DFT results

| compound | space group | system | theory | remark | result | measured |
|---|---|---|---|---|---|---|
| wolframite-type InTaO4 | - | - | HSE06@PBE | - | theoretical minimum direct band gap 5.625 eV | - |
| tetragonal F | I4/m | under an applied pressure of 2 GPa | DSH | - | theoretical minimum direct band gap 12.77 eV | - |
| monoclinic Ca5MgTe5S | Cm | -1.5% (100) biaxial strain | evGW0@r2SCAN | - | theoretical minimum direct band gap 3.613 eV | - |
| KNbO3 | P4mm | +2% biaxial strain in the (110) plane | DFT (PBEsol) | - | theoretical minimum direct band gap 2.271 eV | - |
| monoclinic NiSeBr | C2/m | - | TPSSh | - | theoretical minimum direct band gap 0.638 eV | - |
| CdCN2 | R-3m | -1.6% biaxial strain in the (0001) plane | HSE06 hybrid DFT | - | theoretical minimum direct band gap 3.768 eV; E_strained − E_unstrained 3.152 meV/atom; mean biaxial stress (tension positive) -2.228 GPa | - |
| orthorhombic Ga2TaBiO8 | Cmmm | under an applied pressure of 6 GPa | HSE06 hybrid DFT | - | theoretical minimum direct band gap 1.909 eV | - |
| triclinic C16H11N3 | P-1 | under an applied pressure of 2 GPa | r2SCAN+D3(BJ) | - | theoretical minimum direct band gap 1.756 eV | - |
| rhombohedral ordered Hg0.75Mg0.25Te | R3m | - | r2SCAN meta-GGA | doubtful: the gap is so narrow that the bands may be crossed or inverted | theoretical minimum direct band gap 0.018 eV | - |
| monoclinic CuNbO3 | P21/c | -2% (001) biaxial strain | evGW@r2SCAN | - | theoretical minimum direct band gap 1.752 eV; median optical excitation energy 5.986 eV | unstrained CuNbO3 (C2/m): smallest direct gap 2.09 eV (powder, diffuse reflectance) |
| rhombohedral YbOCl | R-3m | uniaxially strained by -3% along [11-20] | HSE06+D3 | 4f levels left out | theoretical minimum direct band gap 6.505 eV; harmonic average of the effective mass of holes over crystal directions 1.799 mₑ; E_strained − E_unstrained 6.947 meV/atom; longitudinal stress in uniaxial tension (+) or compression (−) -4.039 GPa | - |
| trigonal In3GaP3As | P3m1 | - | MS2 | - | theoretical minimum direct band gap 0.435 eV | - |